Measurements on Rh2P (Fm-3m) find a = 5.516 Å and a density of 9.13 g/cm³ (cubic). Within r2SCAN, cubic Rh$_2$P [Fm$\bar{3}$m] is found to have a length of lattice vector a of 5.509 angstrom, a crystallographic density D$_x$ of 9.408 g/cm³ and an average nearest-neighbour interatomic distance of 2.385 angstrom.
Within r2SCAN, tetragonal Mn$_2$HfSr$_3$O$_9$ [P4mm] ((001) biaxial strain, ε = -2.25%) is found to have a length of lattice vector a of 3.861 angstrom, a c of 11.93 angstrom, a crystallographic density D$_x$ of 6.490 g/cm³, an average nearest-neighbour interatomic distance of 2.047 angstrom, a shortest Sr nearest-neighbour distance of 2.581 angstrom and a longest Sr bond length in the first coordination shell of 3.152 angstrom.
tetragonal CoFeMn$_2$ [P4mm] ((110) biaxial strain, ε = +1.5%) was studied in PBE, where its length of lattice vector a equals 2.822 angstrom, its c equals 5.866 angstrom, its crystallographic density D$_x$ equals 7.990 g/cm³, its average nearest-neighbour interatomic distance equals 2.437 angstrom, its shortest Mn nearest-neighbour distance equals 2.446 angstrom and its longest Mn bond length in the first coordination shell equals 2.528 angstrom.
monoclinic AgCoTe$_4$ [P2/m] ((001) biaxial strain, ε = +1.5%) was studied in rev-vdW-DF2, where its length of lattice vector a equals 5.284 angstrom, its b lattice parameter equals 3.982 angstrom, its c equals 7.228 angstrom, its crystallographic density D$_x$ equals 7.399 g/cm³, its average nearest-neighbour interatomic distance equals 2.605 angstrom and its shortest Co nearest-neighbour distance equals 2.542 angstrom.
Ga5AlP3As3 [Pmm2] (+1% uniaxial strain along [001]) was studied in PBEsol, where its length of lattice vector a equals 3.916 angstrom, its b lattice parameter equals 3.916 angstrom, its c equals 16.80 angstrom, its crystallographic density D$_x$ equals 4.469 g/cm³, its average nearest-neighbour interatomic distance equals 2.401 angstrom and its shortest Ga nearest-neighbour distance equals 2.375 angstrom.
Experiment gives CuTi2S4 (spinel, Fd-3m) at ambient pressure a = 9.994 Å. spinel CuTi2S4 [Fd-3m] (at 1.5 GPa) was studied in PBEsol, where its length of lattice vector a equals 9.838 angstrom, its crystallographic density D$_x$ equals 4.011 g/cm³, its average nearest-neighbour interatomic distance equals 2.263 angstrom and its average nearest-neighbor distance at the 6-coordinate Ti site equals 2.420 angstrom.
Experimentally, In5Cl9 (R-3c) at ambient pressure has a = 12.343, c = 17.831 Å (diffraction). rhombohedral In$_5$Cl$_9$ [R$\bar{3}$c] (at 1.5 GPa) was studied in PBEsol, where its length of lattice vector a equals 11.99 angstrom, its c equals 16.77 angstrom, its crystallographic density D$_x$ equals 4.260 g/cm³, its average nearest-neighbour interatomic distance equals 2.643 angstrom, its shortest In nearest-neighbour distance equals 2.417 angstrom and its longest In bond length in the first coordination shell equals 3.348 angstrom.
Within PBE, hexagonal IrRu [P$\bar{6}$m2] ((0001) biaxial strain, ε = -1.2%) is found to have a length of lattice vector a of 2.703 angstrom, a c of 4.398 angstrom, a crystallographic density D$_x$ of 17.50 g/cm³, an average nearest-neighbour interatomic distance of 2.696 angstrom, a shortest Ru nearest-neighbour distance of 2.696 angstrom and a longest Ru bond length in the first coordination shell of 2.703 angstrom.